Simulation summary

Calculations on In2PSb [R3m] (at 2 GPa) with DFT (PBE) yield an a of 4.383 angstrom, a lattice parameter c of 21.62 angstrom, a density of 5.296 g/cm³, an average nearest-neighbor distance ⟨dNN⟩ of 2.623 angstrom, a minimum first-shell distance around P of 2.549 angstrom and a maximum first-shell P–neighbour separation r_max of 2.635 angstrom.
With DFT (PBEsol), we obtain for TiV2NbO8 [Cmm2, no. 35] (-1% uniaxial strain along [001]) an a of 6.520 angstrom, a length of lattice vector b of 6.577 angstrom, a lattice parameter c of 5.790 angstrom, a density of 4.958 g/cm³, an average nearest-neighbor distance ⟨dNN⟩ of 1.911 angstrom and a minimum first-shell distance around Ti of 1.927 angstrom.
With DFT (PBEsol), we obtain for wurtzite lithium chloride an a of 3.882 angstrom, a lattice parameter c of 6.167 angstrom, a density of 1.749 g/cm³, an average nearest-neighbor distance ⟨dNN⟩ of 2.355 angstrom, a minimum first-shell distance around Cl of 2.355 angstrom and a maximum first-shell Cl–neighbour separation r_max of 2.361 angstrom. Experiment gives LiCl (Fm-3m) a density of 2.068 g/cm³ (single crystal, 295 K). Experiment gives LiCl (P63mc) a = 3.852, c = 6.118 Å (film, 223 K, powder X-ray diffraction).
Calculations on Zn3O2S [Imm2, no. 44] (at 6 GPa) with DFT (PBE) yield an a of 3.424 angstrom, a length of lattice vector b of 10.28 angstrom, a lattice parameter c of 4.708 angstrom, a density of 5.215 g/cm³, an average nearest-neighbor distance ⟨dNN⟩ of 2.027 angstrom and a minimum first-shell distance around Zn of 1.977 angstrom.